How well do first-principles methods describe CsNO2 (P3121)?

Lattice constant c
- calculated, r2SCAN meta-GGA: 7.898 Å
- measured: 7.83 Å (neutron powder diffraction)

Lattice constant a
- calculated, r2SCAN meta-GGA: 5.93 Å
- measured: 5.867 Å (neutron powder diffraction)